First-principles data

[rVV10, Reuss's bound, as under hydrostatic pressure] berndtite (SnS2) (P-3m1, trigonal): bulk modulus = 30 GPa; vs experiment: bulk modulus = 29 GPa (berndtite, single crystal, linear P-V fit to 5 GPa, static compression)
[GGA-PBE] chromium gallium carbide Cr2GaC (P63/mmc, hexagonal): bulk modulus = 168 GPa; vs experiment: bulk modulus = 188 GPa (MAX phase)
[RPA] rutile MnF2, on the r2SCAN+U structure: bulk modulus = 98 GPa; vs experiment: bulk modulus = 87.99 GPa (rutile, 298 K, adiabatic, Hill average from single-crystal elastic constants, resonance)
[HSE06+D3] AgAuTe4 (P2/c): bulk modulus = 46 GPa; vs experiment: bulk modulus = 41.1 GPa (low-pressure monoclinic P2/c, single crystal, 300 K, high-pressure XRD)
[r²SCAN] wurtzite CdS: bulk modulus = 60 GPa; vs experiment: bulk modulus = 62 GPa
[PBEsol, Reuss's bound at 300 K, on the crystal relaxed again in that] cerium ruthenium silicide CeRu2Si2 (I4/mmm, tetragonal): bulk modulus = 153 GPa
[optB88-vdW] zinc-blende CdSe: bulk modulus = 47 GPa; vs experiment: CdSe (wurtzite, P63mc): bulk modulus = 53 GPa
[HSE06+D3] Ta4AlC3 MAX phase: bulk modulus = 278 GPa; vs experiment: bulk modulus = 260 GPa
[RPA] hexagonal close-packed Re, on the r2SCAN structure: bulk modulus = 369 GPa; vs experiment: bulk modulus = 372 GPa (300 K)
[vdW-DF2, Reuss's bound, as under hydrostatic pressure] portlandite (Ca(OH)2): bulk modulus = 28 GPa; vs experiment: bulk modulus = 39.6 GPa (trigonal portlandite (brucite group), single crystal, Brillouin spectroscopy)
[LAK] zircon GdVO4: bulk modulus = 134 GPa; vs experiment: bulk modulus = 114.6 GPa (powder, ultrasonic measurements)
[PET-MAD, Reuss's bound at 300 K, on a structure that the potential relaxed and DFT didn't] fcc Al: bulk modulus = 78 GPa; vs experiment: bulk modulus = 75.2 GPa
[r2SCAN0] chalcopyrite ZnSiP2 (I-42d, tetragonal): bulk modulus = 98 GPa; vs experiment: bulk modulus = 97.5 GPa (powder)
[r2SCAN+D4] α-Co2SiO4: bulk modulus = 154 GPa; vs experiment: bulk modulus = 148.2 GPa (olivine, single crystal, 298 K, adiabatic, Hill average of single-crystal constants, resonance)
[rev-vdW-DF2] LaPO4 (P21/c): bulk modulus = 113 GPa; vs experiment: bulk modulus = 99 GPa (monazite)
[vdW-DF2, Reuss's bound, as under hydrostatic pressure] O'3-NaNiO2: bulk modulus = 97 GPa; vs experiment: bulk modulus = 119.6 GPa (monoclinic Jahn-Teller distorted layered, 290 K, high-pressure neutron powder diffraction)
[PET-OMat, Reuss's bound at 300 K, on a structure that the potential relaxed and DFT didn't] A15 Nb3Sn (Pm-3n, cubic): bulk modulus = 141 GPa; vs experiment: bulk modulus = 165 GPa (A15, 35 K, adiabatic)
[BEEF-vdW] aluminum antimonide AlSb (F-43m, cubic): bulk modulus = 48 GPa; vs experiment: bulk modulus = 59.3 GPa (sphalerite, 300 K, from elastic constants, ultrasonic wave propagation)
[revPBE] dysprosium vanadium oxide DyVO4 (I41/amd, tetragonal): bulk modulus = 119 GPa; vs experiment: bulk modulus = 140 GPa (from the elastic constants)
[GGA-PBE] colquiriite-type LiSrAlF6: bulk modulus = 58 GPa
[r2SCAN+D3, Reuss's bound, as under hydrostatic pressure] gray antimony (Sb): bulk modulus = 36 GPa; vs experiment: bulk modulus = 40.4 GPa (trigonal, single crystal, 295 K, Reuss value from single-crystal elastic constants)
[LAK] Ta2AlC MAX phase (P63/mmc): bulk modulus = 206 GPa; vs experiment: bulk modulus = 251 GPa (MAX phase)
[PBE0] Tl (P63/mmc, hexagonal): bulk modulus = 33 GPa; vs experiment: bulk modulus = 36.6 GPa (isothermal)
[BEEF-vdW] otavite (CdCO3) (R-3c, rhombohedral): bulk modulus = 84 GPa; vs experiment: bulk modulus = 98 GPa (powder, 295 K, X-ray P-V data to 7.3 GPa)